compound  space group  lab value  theory  remark  result
LiBiCuSbS4  No. 31  -  HSE06  -  calculated minimum direct band gap 1.99 eV
luzonite-type InGa3P4  -  -  r²SCANh  -  calculated minimum direct band gap 2.14 eV; calculated E_gap with SO coupling 2.10 eV; density 4.34 g cm⁻³; formation energy ΔE_cp relative to the most competing phases 26 meV per atom
TlSbO2  No. 15  -  HSE06  -  calculated minimum direct band gap 3.13 eV; calculated E_gap with SO coupling 2.10 eV
LiGaAl2O2N2  Pmc21  -  HSE06  -  calculated minimum direct band gap 4.66 eV; calculated E_gap with SO coupling 4.66 eV; density 3.78 g cm⁻³; formation energy ΔE_cp relative to the most competing phases 19 meV per atom
Li2CdGeO4  No. 31  -  HSE06  -  calculated minimum direct band gap 4.36 eV; calculated E_gap with SO coupling 4.21 eV; density 4.67 g cm⁻³; formation energy ΔE_cp relative to the most competing phases -41 meV per atom
SrPb2Hf2S7  No. 36  -  r²SCANh  -  calculated minimum direct band gap 2.11 eV; density 6.04 g cm⁻³; formation energy ΔE_cp relative to the most competing phases 39 meV per atom
Mg3HgS2Cl4  No. 12  -  HSE06  -  calculated minimum direct band gap 4.63 eV; density 3.04 g cm⁻³; formation energy ΔE_cp relative to the most competing phases 0 meV per atom
Ba3AlO3NH2  No. 42  -  HSE06  -  calculated minimum direct band gap 4.54 eV
CaMgCd2Te4  No. 82  -  HSE06  -  calculated minimum direct band gap 2.49 eV
chalcopyrite copper aluminum telluride  -  band gap 2.06 eV, band gap 2.18 eV (single crystal, 80 K, absorption edge from transmission and reflection)  HSE06  -  calculated minimum direct band gap 2.26 eV; calculated E_gap with SO coupling 2.04 eV
α-PtO2  P-3m1  PtO2 (P-3m1): band gap 1.8 eV (nanostructure, quoted from Jin et al.)  HSE06  -  calculated minimum direct band gap 3.51 eV; calculated E_gap with SO coupling 2.98 eV
RaAg2SiS4  I-42m  -  HSE06  -  calculated minimum direct band gap 2.87 eV; calculated E_gap with SO coupling 2.06 eV; density 5.19 g cm⁻³; formation energy ΔE_cp relative to the most competing phases -35 meV per atom
LuNbO4  C2/m  -  HSE06  -  calculated minimum direct band gap 5.35 eV
Bi3SnO7  No. 20  -  HSE06  -  calculated minimum direct band gap 0.75 eV
Rb2Mo3Tc3Sb3Se3  No. 174  -  HSE06  -  calculated minimum direct band gap 0.73 eV
Be4TiN4  No. 13  -  HSE06  -  calculated minimum direct band gap 2.79 eV
ZnW6O12  No. 148  -  r2SCAN  -  calculated minimum direct band gap 1.45 eV
RbBa2Sr2Ca2H5S4  No. 139  -  HSE06  -  calculated minimum direct band gap 3.65 eV
KAg(CN)2  P-31c  -  HSE06  -  calculated minimum direct band gap 4.06 eV; calculated E_gap with SO coupling 4.03 eV
BaMoS4  No. 88  -  HSE06  -  calculated minimum direct band gap 1.75 eV
polonium(IV) oxide  No. 225  density 8.96 g/cm³  r²SCANh  -  calculated minimum direct band gap 4.19 eV; density 10.00 g cm⁻³
lanthanum orthoborate  No. 167  -  HSE06  -  calculated minimum direct band gap 6.31 eV
RbGdHfO4  No. 113  -  HSE06  -  calculated minimum direct band gap 5.14 eV
Rb2Zn2HfS5  Cmcm  -  HSE06  -  calculated minimum direct band gap 1.83 eV; calculated E_gap with SO coupling 1.78 eV
Cs2RbLuH6  No. 87  -  HSE06  -  calculated minimum direct band gap 4.02 eV; calculated E_gap with SO coupling 3.89 eV
Cs2PrTe2Br  No. 164  -  HSE06  4f levels left out  calculated minimum direct band gap 2.90 eV
CaCdTe2O8  No. 13  -  HSE06  -  calculated minimum direct band gap 3.48 eV
BaThS3  No. 63  -  HSE06  -  calculated minimum direct band gap 2.96 eV; calculated E_gap with SO coupling 2.77 eV
Ba3CeIr2O9  P63/mmc  -  HSE06  -  calculated minimum direct band gap 1.53 eV
nepheline (NaAlSiO4)  P63  -  HSE06  -  calculated minimum direct band gap 6.32 eV
Cu2ThTi2O7  No. 12  -  HSE06  -  calculated minimum direct band gap 2.03 eV; calculated E_gap with SO coupling 2.03 eV; density 6.29 g cm⁻³; formation energy ΔE_cp relative to the most competing phases 47 meV per atom
indium(II) oxide  No. 139  -  HSE06  -  calculated minimum direct band gap 1.64 eV; calculated E_gap with SO coupling 1.64 eV